Simulation summary

PBEsol run on MnZnAsBr (space group P3m1, #156), external pressure of 4 GPa finished: volume = 18.6 Å³/atom
LDA run on W2Se3Te (space group Pmn21) (remark: doubtful: it includes the strain energy of another functional's geometry) finished: E_form = -0.47 eV per atom
CHGNet 0.3.0 (machine-learned potential) run on PbFe2TiO6 (space group R3) (remark: without LO-TO splitting) finished: highest Γ-point phonon frequency = 602 1/cm
PBE+D4 run on AlB₃As₄ (space group Imm2, #44) (remark: doubtful: it includes the strain energy of another functional's geometry) finished: E_form = 0.60 eV per atom
PET-OMat-S (machine-learned potential) run on CoFe intermetallic (space group P2₁/m, #11) finished: volume = 11.4 Å³/atom; vs experimental value: CoFe (Pm-3m): volume 11.66 Å³/atom (diffraction)
PET-OMAD-S (machine-learned potential) run on Sn₇Ge (tin germanide) (space group P4̄3m, #215), +0.75% (110) biaxial strain finished: energy difference ΔE with respect to the unstrained lattice = 0.820 meV atom⁻¹, average of the two in-plane principal stresses (tension taken as positive) = 0.539 GPa
r2SCAN run on diplatinum silicide (space group P6₃/mmc, #194) finished: volume = 15.0 Å³/atom; vs experimental value: Pt2Si (I4/mmm): volume 15.49 Å³/atom (diffraction)
PBE run on B2 AuZn (space group Pm-3m) finished: E_form = -0.26 eV per atom; vs experimental value: formation enthalpy -46.1 kJ/mol (298 K)
PBEsol run on Hf2Nb3CN4 (space group Cm), +4.5% shear strain between [001] and [010] finished: density of electronic states g(E) within roughly 0.2 eV on either side of the Fermi level = 0.354 states/eV per atom, energy difference ΔE with respect to the unstrained lattice = 14.78 meV atom⁻¹, σ_shear = 9.455 GPa
PBEsol run on MoSb2 (space group Pnnm), -1.6% biaxial strain in the (001) plane finished: first-shell Sb bond distance (max.) = 3.212 Å, strain component in the direction normal to (001) = 1.388 %
PBE run on LiCo6Ge6 (space group P6/mmm) finished: a = 5.048 Å, lattice constant c = 7.666 Å; vs experimental value: a = 5.048, c = 7.729 Å (single crystal, X-ray diffraction)
PBEsol run on AgTlI₂ (silver thallium iodide) (space group I4/mcm, #140), (001) plane strained biaxially by +1%, remaining dimensions unchanged (remark: without LO-TO splitting) finished: highest Γ-point phonon frequency = 135 1/cm
PET-MAD-S 1.6 (machine-learned potential) run on body-centered cubic vanadium, +1% (110) biaxial strain finished: energy difference ΔE with respect to the unstrained lattice = 0.770 meV atom⁻¹, average of the two in-plane principal stresses (tension taken as positive) = 0.938 GPa
LDA run on lanthanum yttrium oxide (space group Pnma, #62) finished: density = 6.276 g/cm3, mean nearest-neighbour (NN) spacing = 2.245 Å, a = 6.002 Å, lattice parameter b = 8.384 Å, lattice constant c = 5.801 Å, mean bond length between the Y site and its 6 nearest neighbours = 2.231 Å; vs experimental value: a = 6.086, b = 8.511, c = 5.89 Å (powder, diffraction, on the paper's own axes)
MACE-MPA-0 (machine-learned potential) run on GeSn₂N₄ (space group P2₁/m, #11) (remark: without LO-TO splitting) finished: highest Γ-point phonon frequency = 747 1/cm
GFN1-xTB (tight binding) run on rock-salt AgBr (space group Fm-3m), -1% biaxial strain in the (111) plane finished: energy difference ΔE with respect to the unstrained lattice = 0.424 meV atom⁻¹, average of the two in-plane principal stresses (tension taken as positive) = -0.259 GPa